First-principles data

Task: estimate the MACE-MPA-0 (machine-learned potential) result for rhombohedral TiTaCSi (space group R3m).
Answer: lowest optical phonon at the zone centre (negative if imaginary) 135.8 cm⁻¹

Q: What does PBEsol+D3(BJ) give for orthorhombic caustic soda (+1.5% equibiaxial strain in (001))?
A: The mean electron mass is 0.48 electron masses.

Task: estimate the PBEsol result for tetragonal Nb4TaN5 (space group I4/mmm).
Answer: volume 10.5 Å³ per atom

Task: estimate the PET-OMat-S (machine-learned potential) result for monoclinic InGaAlN3 (space group Cm).
Answer: lowest optical phonon at the zone centre (negative if imaginary) 97.23 cm⁻¹

Task: estimate the LDA result for hexagonal Mn3Sn (space group P63/mmc).
Answer: net moment 1.10 μB per atom

Q: What does PBEsol give for 10H-zinc monosulfide?
A: The volume is 19.2 Å³ per atom.
In the lab, ZnS (P63mc) shows a volume of 19.76 Å³/atom (10-layer polytype, diffraction).

Q: What does LDA give for WMoTe4 (space group Pm)?
A: The calculated band gap is 0.00 eV.

Q: What does LAK give for orthorhombic HfZr2TiSi8 (space group Amm2)?
A: The density of states within about 0.4 eV of the Fermi level is 0.246 states/eV per atom.

Q: What does r²SCAN+rVV10 give for tetragonal TiNbAl2 (space group P4/mmm) (remark: doubtful)?
A: The mean Fermi velocity is 4.119 10⁵ m/s.

Q: What does r2SCAN give for Sr2Mn2O5 (space group Pbam) (no spin)?
A: The calculated band gap is 0.00 eV.

Q: What does GFN1-xTB (tight binding) give for monoclinic InAl3PAs3 (space group Pm)?
A: The volume is 22.6 Å³ per atom.

Q: What does r²SCAN+SOC give for orthorhombic W3Ta3PtAg (space group Pmmm)?
A: The energy of formation is 0.07 eV per atom.